{"formula": "Al3B3N4P2", "sg": "Amm2", "xc": "PBE+D3(BJ)", "remark": "doubtful: the average over energy may be far from the value at the Fermi level itself, and can even change the other way", "density of states within about 0.4 eV of the Fermi level [states/eV per atom]": 0.104}
{"formula": "orthorhombic TiNbSiGe", "sg": "Pmm2", "case": "-2% isotropic strain within the (001) plane", "xc": "r2SCAN", "volume [Å³ per atom]": 15}
{"formula": "zinc-blende Si0.5Ge0.5", "xc": "PET-MAD-S 1.6 (machine-learned potential)", "volume [Å³ per atom]": 21}
{"formula": "O3-NaCrO2", "sg": "R-3m", "xc": "PBEsol", "remark": "not the ground state", "hole mass (harmonic mean over directions) [m_e]": 3.922, "largest spin moment on one atom [μB]": 2.827}
{"formula": "rock-salt PbTe", "sg": "Fm-3m", "case": "+1.5% uniaxial strain along [001]", "experimental value": "unstrained PbTe (cubic, Fm-3m): band gap 0.31 eV (298 K)", "xc": "PBE", "theoretical band gap [eV]": 0.8}
{"formula": "hexagonal LiPt2Sn", "sg": "P63/mmc", "xc": "MACE-MPA-0 (machine-learned potential)", "volume [Å³ per atom]": 18}
{"formula": "orthorhombic K2AgBi", "sg": "Cmcm", "experimental value": "K2AgBi (C2221): volume 35.01 Å³/atom (diffraction)", "xc": "PET-OMAD-S (machine-learned potential)", "volume [Å³ per atom]": 35}
{"formula": "tetragonal GeO2", "xc": "PBEsol", "hole mass (harmonic mean over directions) [m_e]": 1.282}